Computed values

## RbEuO<sub>2</sub> [R-3m, #166]
PBEsol results
a-axis lattice constant: 3.548 Å
lattice constant c: 19.32 Å
crystal density: 6.373 g/cm³
mean nearest-neighbour distance: 2.491 Å
average distance between Rb and its 6 nearest neighbours: 2.908 Å
experiment: a = 3.572, c = 19.53 Å (diffraction)

## IrGe [Pnma, #62]
HSE06 results
V/N: 15.3 Å3/atom
experiment: volume 15.37 Å³/atom (diffraction)

## ZrSeTe [P-3m1, #164]
BEEF-vdW results
density of states within about 0.4 eV of the Fermi energy: 0.273 states/eV per atom

## CoFe3PdNi [Pm]
r2SCAN results
density of states within about 0.4 eV of the Fermi energy: 0.728 states/eV per atom
spin polarisation near the Fermi level: -65.52 %
maximum site-projected spin moment: 2.985 μ_B

## SnHgSe<sub>2</sub>, 2D sheet, parallel bilayer, Se-on-Se stacking
r2SCAN+D3(BJ) results
a-axis lattice constant: 4.206 Å
mean nearest-neighbour distance: 2.673 Å
separation of the outermost nuclei along the surface normal: 13.79 Å
vertical separation of the two layer centers: 8.726 Å

## RbBaP [F-43m, #216]
vdW-DF-cx results
electron effective mass m*: 0.25 m₀

## In8BiSb [P-3m1], 1 + 1 superlattice
PBEsol results
remark: doubtful: differences from other cells or methods may come from unequal k-meshes, smearings or other settings
density of states within about 0.4 eV of the Fermi energy: 0.477 states/eV per atom

## Ba<sub>2</sub>FeRuO<sub>6</sub> [Fm-3m, #225]
PET-OMat-S (machine-learned potential) results
incompressibility: 143 GPa

## Ag<sub>3</sub>Sn [Imm2, #44]
r2SCAN results
a-axis lattice constant: 3.152 Å
cell parameter along the b axis: 9.450 Å
lattice constant c: 5.113 Å
crystal density: 9.646 g/cm³
mean nearest-neighbour distance: 2.914 Å
average distance between Ag and its 12 nearest neighbours: 2.999 Å
experiment: Ag3Sn (Cu3Ti type (oP8), Pmmn): density 9.93 g/cm³

## Zn<sub>2</sub>SeS [P4/nmm, #129], SL with (m, n) = (4, 4)
PBEsol results
V/N: 17.1 Å3/atom

## TaNb<sub>2</sub>Mo<sub>3</sub> [Cmmm, #65]
PET-OMat-S (machine-learned potential) results
Θ<sub>D</sub> (elastic): 301.2 K

## CsGdS<sub>2</sub> [R-3m, #166]
HSE12s results
theoretical band-gap energy: 2.77 eV

## TaNbS4 [P-3m1], 4 + 4 superlattice
r2SCAN+D3(BJ) results
V/N: 19.2 Å3/atom

## Fe<sub>2</sub>CoPdNi<sub>4</sub> [P4/mmm, #123], SL with (m, n) = (1, 1)
PBEsol results
E<sub>f</sub>: -0.04 eV/atom

## TaNbPd<sub>2</sub> [Pmma, #51], SL with (m, n) = (1, 1)
HSE12+SOC results
theoretical band-gap energy: 0.00 eV

## Ti<sub>2</sub>TaWMo<sub>2</sub>Co<sub>2</sub> [Pmm2, #25], SL with (m, n) = (2, 2)
EAM (force field) results
V/N: 15.5 Å3/atom

## ZrGeO<sub>4</sub> [I4<sub>1</sub>/amd, #141]
TM results
remark: doubtful: it includes the strain energy of another functional's geometry
E<sub>f</sub>: -2.67 eV/atom

## delafossite CuCoO<sub>2</sub>
HSE06 results
theoretical band-gap energy: 2.39 eV

## TiSe<sub>2</sub> [Fd-3m, #227]
GFN1-xTB (tight binding) results
V/N: 20.8 Å3/atom
experiment: TiSe2 (P-3m1): volume 21.60 Å³/atom (diffraction)

## Hf<sub>2</sub>Zr<sub>2</sub>C [P4/mmm, #123], SL with (m, n) = (3, 3)
r2SCAN results
crystal density: 9.474 g/cm³
mean nearest-neighbour distance: 2.472 Å
a-axis lattice constant: 4.607 Å
lattice constant c: 13.66 Å
average distance between Zr and its 2 nearest neighbours: 2.465 Å
average distance between Hf and its 2 nearest neighbours: 2.587 Å

## NbNi<sub>2</sub> [Immm, #71]
SevenNet-0 (machine-learned potential) results
G<sub>VRH</sub>: 46.69 GPa
E<sub>Hill</sub>: 131.6 GPa
ω<sub>max</sub>(Γ) of the simulation cell: 238.9 cm⁻¹
Poisson's ratio ν<sub>H</sub> in the Hill approximation: 0.409
v<sub>L</sub> (polycrystal): 5.864 km/s
aggregate shear-wave velocity V<sub>S</sub>: 2.299 km/s

## CoNi3S4 [P-43m]
HSE06 results
remark: doubtful
theoretical band-gap energy: 0.00 eV

## MnFePt<sub>2</sub>Ni<sub>4</sub> [P-4m2, #115], SL with (m, n) = (1, 1)
SevenNet-0 (machine-learned potential) results
E<sub>f</sub>: -0.10 eV/atom

## Sr2Rh [Fm-3m]
HSE06 results
remark: doubtful: it includes the strain energy of another functional's geometry
E<sub>f</sub>: -0.15 eV/atom